Simulation summary

We ran HSE on the (100) orthorhombic Pb2SnSe3 surface (Cmmm, orthorhombic) (film thickness 9.1 Å) and found that its theoretical band gap is 0.82 eV. In the lab, Pb2SnSe3 (alloy, Fm-3m) shows a band gap of 0.1 eV (film, doped, 2 K, infrared Landau-level magneto-spectroscopy).

We ran HSE on a (110)-oriented film of SrCaMgP2 (about 8 Å thick, orientation given in the ordered crystal's axes, with mercury in place of the outermost calcium) and found that its theoretical band gap is 1.50 eV.

We ran sX-LDA on rhombohedral Sn3TeSe8 (R-3m, rhombohedral) (remark: doubtful: the gap is so narrow that the bands may be crossed or inverted) and found that its theoretical band gap is 0.10 eV.

When monoclinic GaAl2In2BP6 (Cm, monoclinic) is calculated with r²SCAN, the theoretical band gap is 0.97 eV.

When the (100) surface of MnFe2Ni (I4/mmm) (6.9 Å film) is calculated with PBEsol+DMFT, the theoretical band gap is 0.00 eV.

We ran HSE on orthorhombic HgZnSn2Sb4 (Ama2, orthorhombic) and found that its theoretical band gap is 0.00 eV.

We ran HSE12s on orthorhombic CuPtSb (Cmce, orthorhombic) and found that its theoretical band gap is 0.00 eV.

We ran HISS+SOC on the (11-20) trigonal RbLiGeF6 surface (P312, trigonal) (film thickness 10.4 Å) and found that its theoretical band gap is 6.63 eV.